Within LAK, trigonal HfSi3C4 (P3m1) (at a pressure of 5 GPa) (remark: doubtful) is found to have an electron effective mass of 0.85 m_0.
Within DFT-LDA, hexagonal HgSiN2 (P-6m2) is found to have a frequency of the lowest Γ-point optical mode (negative values denote imaginary frequencies) of -211.1 cm⁻¹.
Within DFT (r2SCAN), Ti4CoAlN2 (P-6m2) (+3% uniaxial strain along [0001]) is found to have a V/N of 12.5 Å³ per atom.
A sheet of Y2S3 was studied in HSE06@PBE, where its theoretical minimum vertical band gap equals 4.021 eV.
orthorhombic AgCo3 (Pmmm) was studied in DFT (r2SCAN) (remark: doubtful: it includes the strain energy of another functional's geometry), where its formation energy per atom equals 0.28 eV per atom.
Within hybrid DFT (HSE06), trigonal sulfur (S) (P3121) is found to have a theoretical minimum vertical band gap of 3.600 eV.
Within SCAN, diamond-cubic Ge (Fd-3m) is found to have a V/N of 22.8 Å³ per atom. Experimentally, it has a volume of 22.64 Å³/atom (298 K, diffraction).
Within DFT (PBEsol), a sheet of WS2 is found to have a conduction band minimum below the vacuum level of 3.80 eV.
Within DFT (PBEsol), trigonal ordered W0.5Mo0.5N (P-3m1) ((11-20) in-plane biaxial strain of -2%) is found to have a V/N of 9.6 Å³ per atom.
orthorhombic WAl (Cmcm) was studied in DFT (PBEsol), where its crystallographic density Dx equals 11.63 g/cc, its mean NN distance equals 2.595 Å, its unit-cell parameter a equals 2.696 Å, its cell parameter along the b axis equals 10.18 Å, its unit-cell edge length c equals 4.389 Å and its average distance from the Al site to its 2 nearest neighbors equals 2.570 Å.
orthorhombic Sr2OF2 (Cmmm) was studied in DFT (r2SCAN), where its electron effective mass equals 0.56 m_0.
Within PET-OMAD-S (machine-learned potential), zinc-blende InP (F-43m) (+3.6% shear strain between [110] and [001]) is found to have a frequency of the lowest Γ-point optical mode (negative values denote imaginary frequencies) of 292.0 cm⁻¹.
Within GW (G0W0@PBE), orthorhombic Sc2YGaN4 (Pmmm) is found to have a theoretical minimum vertical band gap of 1.387 eV.
Within rigid-ion Morse (force field), orthorhombic TiSi2O6 (C222) ((001) in-plane biaxial strain of +2%) is found to have a V/N of 15.7 Å³ per atom.
LiSAF (LiSAF) (at the lattice parameters of LiCaAlF6) was studied in DFT (PBE), where its mean NN distance equals 1.895 Å and its average distance from the Sr site to its 6 nearest neighbors equals 2.378 Å.
cadmoselite (cadmium selenide) (uniaxial [0001] strain of +3%, laterally clamped) was studied in DFT (PBEsol), where its theoretical minimum vertical band gap equals 0.423 eV. In the lab, unstrained CdSe (P63mc) shows a band gap of 1.74 eV (300 K).
Within PET-OMat-S (machine-learned potential), orthorhombic InGa2As2Sb (Imm2) ((001) in-plane biaxial strain of -1%) is found to have an E_strain of 1.328 meV atom⁻¹ and an average in-plane stress (tensile positive) of -0.758 GPa.
wurtzite gallium nitride (uniaxially strained by +2.4% along [1-100]) was studied in DFT (r2SCAN), where its V/N equals 11.6 Å³ per atom. When unstrained GaN (P63mc) is measured, the volume is 11.52 Å³/atom (diffraction).
monoclinic Al6N3PAs2 (Cm) (uniaxial [001] strain of -4.5%, laterally clamped) was studied in PET-OMAD-S (machine-learned potential), where its E_strain equals 17.70 meV atom⁻¹ and its axial stress under uniaxial loading (tensile positive) equals -8.379 GPa.
rhombohedral Mg3Zn4O7 (R3m) (R3m-type order, 29% pairs of dissimilar atoms) was studied in MACE-MPA-0 (machine-learned potential), where its elastic tensor component C44 equals 38.19 GPa.
Within DFT (r2SCAN), K2NaCl3 (P-3m1) (+1.5% biaxial strain in the (0001) plane, other dimensions held) is found to have a theoretical band gap of 5.72 eV.
rhombohedral CoNi3Si4 (R3) ((0001) biaxial strain, ε∥ = -1.5%, ε⊥ = 0) was studied in MACE-MPA-0 (machine-learned potential), where its E_strain equals 7.475 meV atom⁻¹ and its average in-plane stress (tensile positive) equals -7.567 GPa.
La2PN (P4/mmm) was studied in SCAN, where its theoretical band gap equals 0.00 eV.
hexagonal Mg17La2 (P63/mmc) was studied in DFT-LDA, where its electronic density of states near the Fermi level (within about 0.4 eV) equals 0.403 states/eV per atom.